Computed values

## MgHg2Zn5Se8 [P3m1]
PET-OMAD-S+D3(BJ) (machine-learned potential) results
single-crystal elastic constant C44: 17.85 GPa
VRH Poisson's ratio: 0.349
longitudinal sound velocity vl (polycrystalline): 3.799 km/s
isotropic aggregate VS: 1.832 km/s
Debye temperature ΘD from the average sound velocity: 213.9 K

## ScNiCoIn [F-43m]
GAM results
lowest optical phonon frequency at Γ (imaginary shown as negative): 172.9 cm^-1

## HfZrO₄ [Cmmm], at 3 GPa
PET-OMAD-S (machine-learned potential) results
mean phonon thermal conductivity κph at a temperature of 300 K: 17.45 W/mK
average κL at 300 K (isotopically pure): 17.60 W/mK

## Mg₄TeSe₃ [Pm3̄m], -2% biaxial strain in the (111) plane
hybrid DFT (HSE06) results
theoretical VBM–CBM gap: 1.93 eV

## SrMoO₄ [C2/c], on the lattice of HgMoO4
DFT (r2SCAN) results
remark: doubtful: two programs disagree under PBEsol
lowest optical phonon frequency at Γ (imaginary shown as negative): 49.74 cm^-1

## SrPtZnAl₂ [I4mm]
HSEsol results
theoretical VBM–CBM gap: 0.00 eV

## FrTl2NbS4 [I-42m]
r2SCAN+D3(BJ)-ATM results
mean electronic dielectric constant ε∞: 5.168
orientationally averaged refractive index in the long-wavelength limit: 2.273
optical birefringence (extraordinary minus ordinary): -0.327

## AgZn₂InSe₄ [I4̄2m], -1.5% biaxial strain in the (001) plane
hybrid DFT (HSE06) results
theoretical VBM–CBM gap: 1.46 eV

## ZrNbRu₂ [P4/mmm]
r2SCAN+SOC results
atomic volume: 16.5 Å³/atom

## YMnCoGe₂ [F222]
PET-OMat-S (machine-learned potential) results
maximum phonon frequency at Γ (simulation cell): 285.6 cm^-1

## MgSc2Rh [P4mm], at 6 GPa
DFT (PBEsol) results
remark: without LO-TO splitting
highest Γ-point phonon frequency: 316 cm^-1

## CaMg₃Si₂ [Pn3̄m]
DFT (PBEsol) results
mean phonon thermal conductivity κph at a temperature of 300 K: 2.829 W/mK
average κL at 300 K (isotopically pure): 2.860 W/mK

## Cd2ScIn3O8 [R-3m]
DFT-LDA results
theoretical VBM–CBM gap: 1.50 eV

## Li₃TaO₄ [C2/m], +2% biaxial strain in the (001) plane
DFT (PBEsol) results
atomic volume: 9.6 Å³/atom
measured: unstrained Li3TaO4 (C2/c): volume 9.39 Å³/atom (diffraction)

## InAl₄Sb₂P₃ [Cm]
MS-B86bl results
remark: doubtful
direction-averaged hole mass mh (harmonic mean): 0.373 m_e

## TaTi₃CN₃ [P6̄m2]
optB86b-vdW results
remark: doubtful: it includes the strain energy of another functional's geometry
E_f: -1.37 eV atom⁻¹

## Mg₂CdZnTe₄ [Cm]
MACE-MPA-0+D3(BJ) (machine-learned potential) results
isotropic aggregate VS: 1.663 km/s
Debye temperature ΘD from the average sound velocity: 174.5 K

## In2Ga2S3Se [P3m1]
rVV10 results
electron effective mass m*: 0.11 m_e

## Sr2NbO4 [I4/mmm]
vdW-DF-cx results
lowest optical phonon frequency at Γ (imaginary shown as negative): 102.6 cm^-1

## rock-salt MgSe [Fm3̄m], -2.25% uniaxial strain along [111]
PET-MAD-S 1.6 (machine-learned potential) results
atomic volume: 20.3 Å³/atom

## Cs₂PbZn₂S₄ [C2/m]
MACE-MPA-0+D3(BJ) (machine-learned potential) results
E_f: -0.98 eV atom⁻¹

## Mg₄Hg₂Te₃S₃ [P1]
DFT (r2SCAN) results
theoretical VBM–CBM gap: 1.49 eV

## Sc₃YAl₂N₆ [P3̄m1]
WC results
remark: doubtful: it includes the strain energy of another functional's geometry
E_f: -1.96 eV atom⁻¹

## Ru3Sb [P63/mmc]
DFT (PBEsol) results
lowest optical phonon frequency at Γ (imaginary shown as negative): -80.41 cm^-1

## Hf₂V₂CN₃ [Pmm2]
rVV10 results
net spin moment: 0.08 Bohr magnetons per atom

## Sr₂Al₂Si₂PN₅ [P1]
DFT (r2SCAN) results
static εr: 13.6

## TaNbMo₄ [P3̄m1]
PET-OMat-S (machine-learned potential) results
single-crystal elastic constant C44: 99.30 GPa
VRH Poisson's ratio: 0.335
longitudinal sound velocity vl (polycrystalline): 5.564 km/s
isotropic aggregate VS: 2.769 km/s
Debye temperature ΘD from the average sound velocity: 363.2 K

## Na₂VI₃F [Immm]
hybrid DFT (HSE06) results
net spin moment: 0.43 Bohr magnetons per atom

## HgPb₂I₄ [C2/m]
DFT (PBEsol) results
electron effective mass m*: 0.31 m_e

## Cs₂Se [Fm3̄m]
RPA@r2SCAN results
E_f: -1.30 eV atom⁻¹

## MoP₂ [C2/m]
DFT (PBEsol) results
atomic volume: 14.3 Å³/atom

## Na2BeS2 [Ibam]
mBEEF results
atomic volume: 18.1 Å³/atom